Simulation summary

crystal	symmetry	system	functional	remark	result	experiment
polar orthorhombic (Pca21) HfO2 with Sc on 6.25% of the cation sites and compensating vacancies on 1.56% of the O sites	-	(111) film at -1% biaxial strain, one quasi-random Hf30Sc2O63 cell	DFT (PBEsol)	not checked against measurements	lattice constant a 5.195 Å; b 4.995 Å; unit-cell edge c 5.046 Å	-
rutile TiO2 with 2 Ga for Ti and 1 O vacancy in 8 formula units	-	lowest arrangement found, (110) film at 0% biaxial strain, space group Cm, the ideal rutile cell's axes a ≤ b	DFT (LDA)	not checked against measurements; for one orientation of the dopants	a 4.550 Å; lattice constant b 4.550 Å; cell parameter along the c axis 2.946 Å; unit-cell volume per formula unit (V/Z) 30.48 Å3; max. cell-angle deviation from 90° 1.8 °	-
polar Pca2₁ phase of ZrO2 with 6.25 cat.% Al and 3.12 cat.% W	-	stress-free, one quasi-random Zr29Al2WO64 cell	DFT (LDA)	not checked against measurements	lattice constant a 5.210 Å; b 4.982 Å; unit-cell edge c 5.010 Å	-
8-formula-unit anatase TiO2 supercell with 1 C substituted for Ti	-	stress-free, space group P1, the ideal anatase cell's axes a ≤ b	r2SCAN+rVV10	not checked against measurements	a 3.761 Å; lattice constant b 3.819 Å; cell parameter along the c axis 9.485 Å; unit-cell volume per formula unit (V/Z) 34.05 Å3; max. cell-angle deviation from 90° 1.4 °	-
wurtzite GaN alloyed with Lu at 8.33% of the cation sites	-	stress-free, one quasi-random Ga44Lu4N48 cell	DFT (PBEsol)	not checked against measurements	lattice constant a 3.226 Å; unit-cell edge c 5.214 Å	-
Pb-doped polar orthorhombic Hf0.5Zr0.5O2 (Pca2₁) with Pb on 9.38% of cation sites and charge-compensating vacancies on 4.69% of O sites	-	stress-free, one quasi-random Zr15Hf14Pb3O61 cell	hybrid DFT (HSE06)	not checked against measurements	lattice constant a 5.313 Å; b 5.050 Å; unit-cell edge c 5.141 Å	-
Al-substituted wurtzite Zn0.67Mg0.33O (cation-site fraction 12.5%) with compensating cation vacancies (cation-site fraction 6.25%)	-	stress-free, one quasi-random Zn23Mg16Al6O48 cell	r2SCAN+rVV10	not checked against measurements	lattice constant a 3.223 Å; unit-cell edge c 5.082 Å	-
wurtzite Al0.75Sc0.25N with Zn on 4.17% of the cation sites and Zr on 4.17% of the cation sites	-	stress-free, one quasi-random Al32Sc12Zr2Zn2N48 cell	DFT (PBEsol)	not checked against measurements	lattice constant a 3.256 Å; unit-cell edge c 5.000 Å	-
wurtzite AlN alloyed with Ga at 16.7% of the cation sites	-	stress-free, one quasi-random Al40Ga8N48 cell	DFT (PBEsol)	-	lattice constant a 3.123 Å; unit-cell edge c 5.024 Å	-
wurtzite AlN with Ca on 25% of the cation sites and Ge on 25% of the cation sites	-	stress-free, one quasi-random Al24Ca12Ge12N48 cell	r2SCAN+rVV10	not checked against measurements	lattice constant a 3.279 Å; unit-cell edge c 5.185 Å	-
Sr3Rh8B6	Fmmm, orthorhombic	axes a < b < c	DFT (r2SCAN)	-	a 5.577 Å; lattice constant b 9.961 Å; unit-cell edge length c 17.100 Å	a = 5.572, b = 9.921, c = 17.118 Å (diffraction, on the paper's own axes)
Ti5CuSb3	P63/mcm	-	DFT (r2SCAN)	-	a 8.146 Å; unit-cell edge length c 5.478 Å	a = 8.02, c = 5.515 Å (Hf5Sn3Cu type)